{"compound": "Mg2AlNbO6", "space_group": "R3", "method": "B1WC", "calculated band gap [eV]": 5.2}
{"compound": "orthorhombic ordered ZrTa₀.₅Nb₀.₅Ge", "space_group": "#71", "system": "-3% (001) biaxial strain", "method": "r2SCAN", "calculated band gap [eV]": 0.0}
{"compound": "tetragonal ordered Mg₀.₅Cd₀.₅Se", "space_group": "#115", "system": "-0.75% (100) biaxial strain", "method": "TASK", "calculated band gap [eV]": 3.0}
{"compound": "tetragonal LiMgAgTe₂", "space_group": "#119", "method": "SCAN", "calculated band gap [eV]": 1.2}
{"compound": "chalcopyrite AgInS₂", "system": "-4.5% (001) biaxial strain", "method": "B3PW91", "calculated band gap [eV]": 1.7, "observed": "unstrained AgInS2 (I-42d): band gap 1.87 eV (300 K)"}
{"compound": "tetragonal ordered Hf₀.₅Zr₀.₅VSi", "space_group": "#107", "system": "fixed HfZrNb₂Si₂ cell", "method": "HSE06", "calculated band gap [eV]": 0.0}
{"compound": "rhombohedral ordered Cd₀.₈Zn₀.₂S₀.₆Te₀.₄", "space_group": "#160", "method": "HISS+SOC", "calculated band gap [eV]": 0.6}
{"compound": "triclinic TaAsP", "space_group": "#2", "method": "r2SCAN+D3(BJ)-ATM", "calculated band gap [eV]": 0.0}
{"compound": "Al2SiSe", "space_group": "I-42d", "system": "on the lattice of Al2SiTe", "method": "HSE06", "calculated band gap [eV]": 2.0}
{"compound": "trigonal Zr₂C", "space_group": "#162", "method": "SOGGA11", "calculated band gap [eV]": 0.0}
{"compound": "hexagonal NiSn", "space_group": "#194", "system": "+1.5% uniaxial strain parallel to [0001]", "method": "PBEsol", "calculated band gap [eV]": 0.0}
{"compound": "WC-type TaC", "system": "shear strain of +1.12% between the [112̄0] and [11̄00] directions", "method": "WC", "calculated band gap [eV]": 0.0}
{"compound": "rhombohedral ordered In₀.₅Al₀.₅P₀.₂₅Sb₀.₇₅", "space_group": "#160", "method": "MVS", "calculated band gap [eV]": 0.4}
{"compound": "Cs2AgBiBr6", "space_group": "Fm-3m", "system": "at 4 GPa", "method": "PBEsol", "calculated band gap [eV]": 0.9, "observed": "Cs2AgBiBr6 (cubic double perovskite, Fm-3m) at ambient pressure: band gap 2.05 eV (powder, UV-Vis absorption)"}
{"compound": "tetragonal KAgGa₂S₄", "space_group": "#121", "method": "AK13", "calculated band gap [eV]": 2.4}
{"compound": "Mo2SiGe3", "space_group": "C2", "method": "HSE06", "calculated band gap [eV]": 0.0}